First-principles data

With r²SCAN, we obtain for TiAsTe (Immm) a ΔHf of -0.76 eV per atom.
With r²SCAN, we obtain for Th2Ni3P4 (P-4m2) a ΔHf of -1.10 eV per atom.
With r²SCAN, we obtain for Hf3TlC2 (P63/mmc) a ΔHf of -0.88 eV per atom.
Calculations on Co2MnGe (Pmn21) with r²SCAN yield a ΔHf of -0.11 eV per atom. Measurements on Co2MnGe (Fm-3m) find a formation enthalpy of -127 kJ/mol (give or take 0.031, at 298 K, by direct synthesis calorimetry).
Calculations on MgCu6Al6 (Immm) with r²SCAN yield a ΔHf of -0.22 eV per atom.
With r²SCAN, we obtain for Cs2HfS3 (Cmcm) a ΔHf of -1.77 eV per atom.
With r²SCAN, we obtain for DyRe2Fe10 (Immm) a ΔHf of 0.01 eV per atom.
Calculations on potassium germanide (P-43n) with r²SCAN yield a ΔHf of -0.29 eV per atom.
With r²SCAN, we obtain for orthorhombic MgSiN2 (Pna21) a ΔHf of -1.37 eV per atom.
With r2SCAN+U, we obtain for iron aluminate (Imma) a ΔHf of -2.79 eV per atom. Experiment gives FeAl2O4 (Fd-3m) a formation enthalpy of -1969 kJ/mol (298 K).
With r2SCAN+rVV10, we obtain for Zr5As2Te4 (C2/m) a ΔHf of -1.19 eV per atom.
With r2SCAN+rVV10, we obtain for CaPbTe2 (R-3m) a ΔHf of -1.18 eV per atom.
With r²SCAN, we obtain for fluorite-type PtIn2 a ΔHf of -0.61 eV per atom.
Calculations on ilmenite-type zinc metastannate (R-3) with r²SCAN yield a ΔHf of -1.72 eV per atom.
With r²SCAN, we obtain for BaGdSb (I4/mmm) a ΔHf of -1.05 eV per atom.
With r²SCAN, we obtain for β-WB (Cmcm) a ΔHf of -0.36 eV per atom. In experiments on WB (α, tetragonal Bg α-MoB-type, I41/amd), the formation enthalpy is -63 kJ/mol (298 K).
Calculations on Sb4Te3 (R-3m) with r2SCAN+rVV10 yield a ΔHf of -0.09 eV per atom.
Calculations on Y2MoO6 (P42/mnm) with r²SCAN yield a ΔHf of -3.08 eV per atom.
With r2SCAN+U, we obtain for Ba2AlCr2F11 (P32) a ΔHf of -3.59 eV per atom.
Calculations on YVO4 (I41/amd) with r²SCAN yield a ΔHf of -3.29 eV per atom.
Calculations on NdAlGe (I41md) with r²SCAN yield a ΔHf of -0.78 eV per atom.
Calculations on iron oxychloride (Pmmn) with r2SCAN+U+rVV10 yield a ΔHf of -1.42 eV per atom. In experiments on it, the formation enthalpy is -97.65 kcal/mol (298 K).
With r²SCAN, we obtain for Pr3Ta2N6 (I4/mmm) a ΔHf of -1.56 eV per atom.
Calculations on Ti2Ta3B6 (Cmmm) with r²SCAN yield a ΔHf of -0.94 eV per atom.
Calculations on YCo2Si (Cmcm) with r²SCAN yield a ΔHf of -0.52 eV per atom.
With r²SCAN, we obtain for Sr2Bi2Se5 (P-3m1) a ΔHf of -1.27 eV per atom.
With r2SCANh, we obtain for Cu3SiO4 (P4/n) a ΔHf of -1.42 eV per atom.
Calculations on GaAlBi2 (I-42d) with r2SCAN+rVV10 yield a ΔHf of 0.02 eV per atom.
With r²SCAN, we obtain for Pd20Au3Ge6 (Fm-3m) a ΔHf of -0.32 eV per atom.
With r²SCAN, we obtain for GdB (Cmcm) a ΔHf of -0.43 eV per atom.
With r2SCAN+rVV10, we obtain for In2GeSe (I-42d) a ΔHf of -0.31 eV per atom.
With r2SCAN+rVV10, we obtain for Na2GaH5 (I41/amd) a ΔHf of -0.17 eV per atom.